Simulation summary

With DFT-r2SCAN, we obtain for ordered Ga0.4Al0.6N (R3m, #160) (external pressure of 2 GPa) a wavenumber of the lowest-lying optical phonon at the Brillouin zone centre (negative if imaginary) of 96.29 cm⁻¹, a mean κ_lat (T = 300 K) of 139.5 W/m-K, a κL (⊥ c, 300 K) of 169.0 W/m-K and an orientation-averaged phonon thermal conductivity at 300 K for isotopically pure material of 149.9 W/m-K.

Calculations on BaScAgTeSe2 (Cmc21, #36) with DFT-PBEsol yield an electron band mass of 0.66 mₑ.

With DFT-r2SCAN, we obtain for MgCd3Zn2O6 (P3m1, #156) an atomic volume of 14.0 Å^3/atom.

With DFT-PBEsol, we obtain for SnGeSi4 (P3m1) a D(E) averaged from about 0.4 eV below to about 0.4 eV above EF of 0.103 states/eV per atom, a Voigt–Reuss–Hill shear modulus of 43.96 GPa, a Hill-averaged Young's modulus of 110.4 GPa, a C11 of 135.1 GPa, a C12 of 50.45 GPa and a C13 of 36.84 GPa.

With vdW-DF-cx, we obtain for BaPt2Zn4 (I4/mmm, #139) an enthalpy of formation of -0.39 eV per atom.

Calculations on ordered Sn0.125Ge0.25Si0.625 (Pmm2, #25) ((100) biaxial strain, ε = -1.2%) with GFN1-xTB (tight binding) (remark: without LO-TO splitting) yield a maximum zone-center phonon frequency (no LO-TO splitting) of 480 cm⁻¹.

Calculations on ScVO4 (P2/c, #13) with DFT-PBEsol yield an atomic volume of 10.1 Å^3/atom. Experimentally, ScVO4 (I41/amd) has a volume of 11.72 Å³/atom (diffraction).

Calculations on TaHfVN3 (P-6, #174) with r2SCAN+SOC yield an enthalpy of formation of -1.27 eV per atom.